[r²SCAN] sodium molybdate in Pnma: mean atomic volume = 15 A^3/atom; vs experiment: Na2MoO4 (Fd-3m): volume 13.50 Å³/atom (298 K, diffraction)